Simulation summary

tetragonal Sr<sub>7</sub>Ti<sub>9</sub>P<sub>4</sub>O<sub>16</sub> in I4mm was studied in DFT-r2SCAN, where its largest atomic moment equals 0.30 μB, its magnetisation equals 0.00 T, its size of the spin polarisation at Fermi level equals 0.0 % and its lead of parallel spins over the best other order equals -14 meV per magnetic atom.
Within DFT-r2SCAN, cubic ThMnRh<sub>2</sub> in Fm-3m is found to have a largest atomic moment of 4.28 μB, a magnetisation of 0.73 T, a size of the spin polarisation at Fermi level of 33 % and a lead of parallel spins over the best other order of 42 meV per magnetic atom.
Within DFT-r2SCAN, TiH3 in Fm-3m is found to have a largest atomic moment of 0.35 μB, a magnetisation of 0.27 T, a size of the spin polarisation at Fermi level of 11 % and a lead of parallel spins over the best other order of 6 meV per magnetic atom.
Within r2SCAN+U+rVV10, delafossite AgCrO<sub>2</sub> is found to have a largest atomic moment of 2.42 μB, a magnetisation of 0.00 T and a lead of parallel spins over the best other order of -6 meV per magnetic atom.
Within r2SCAN+rVV10, trigonal TlCrSe<sub>2</sub> in P-3m1 (remark: the magnetic order is undecided) is found to have a largest atomic moment of 2.96 μB, a magnetisation of 0.00 T, a size of the spin polarisation at Fermi level of 0.0 % and a lead of parallel spins over the best other order of -1 meV per magnetic atom.
MnOsAs in P-62m was studied in DFT-r2SCAN, where its largest atomic moment equals 3.91 μB, its magnetisation equals 1.05 T, its size of the spin polarisation at Fermi level equals 35 % and its lead of parallel spins over the best other order equals 10 meV per magnetic atom.
Within DFT-r2SCAN, triclinic Cu<sub>2</sub>OF<sub>3</sub> in P-1 is found to have a largest atomic moment of 0.78 μB, a magnetisation of 0.18 T and a lead of parallel spins over the best other order of 79 meV per magnetic atom.
Within DFT-r2SCAN, cubic Cr<sub>3</sub>As in Pm-3n is found to have a largest atomic moment of 2.31 μB, a magnetisation of 0.00 T, a size of the spin polarisation at Fermi level of 0.0 % and a lead of parallel spins over the best other order of -64 meV per magnetic atom.
trirutile Ta<sub>2</sub>VO<sub>6</sub> was studied in DFT-r2SCAN, where its largest atomic moment equals 2.06 μB, its magnetisation equals 0.00 T and its lead of parallel spins over the best other order equals -16 meV per magnetic atom.
As measured, NiMnIn2O6 (P21/c) has an ordered moment of 3 μB (for Mn, 1.5 K, neutron powder diffraction). rhombohedral NiMnIn<sub>2</sub>O<sub>6</sub> in R3 was studied in r2SCAN+U, where its largest atomic moment equals 2.77 μB, its magnetisation equals 0.53 T and its lead of parallel spins over the best other order equals 6.4 meV per magnetic atom.
Within DFT-r2SCAN, cubic TiFeSn in F-43m (remark: the magnetic order is undecided) is found to have a largest atomic moment of 2.43 μB, a magnetisation of 0.32 T, a size of the spin polarisation at Fermi level of 13 % and a lead of parallel spins over the best other order of 2 meV per magnetic atom.
orthorhombic K<sub>2</sub>NiP in Cmcm was studied in DFT-r2SCAN (remark: the magnetic order is undecided), where its largest atomic moment equals 0.75 μB, its magnetisation equals 0.11 T, its size of the spin polarisation at Fermi level equals 100 % and its lead of parallel spins over the best other order equals 0.0 meV per magnetic atom.
tetragonal K<sub>2</sub>MnAsCl in P4/nmm was studied in r2SCAN+rVV10, where its largest atomic moment equals 4.08 μB, its magnetisation equals 0.00 T and its lead of parallel spins over the best other order equals -382 meV per magnetic atom.
Within r2SCAN+D4, orthorhombic ZrBrCl<sub>2</sub> in Cmcm is found to have a largest atomic moment of 0.14 μB, a magnetisation of 0.00 T and a lead of parallel spins over the best other order of -10 meV per magnetic atom.
SrMn2P2 in P-3m1 was studied in r2SCAN+rVV10, where its largest atomic moment equals 3.85 μB, its magnetisation equals 0.00 T and its lead of parallel spins over the best other order equals -388 meV per magnetic atom.
Within DFT-r2SCAN, rhombohedral ZrV<sub>2</sub>H<sub>3</sub> in R-3m (remark: the magnetic order is undecided) is found to have a largest atomic moment of 1.25 μB, a magnetisation of 0.00 T, a size of the spin polarisation at Fermi level of 0.0 % and a lead of parallel spins over the best other order of -1 meV per magnetic atom.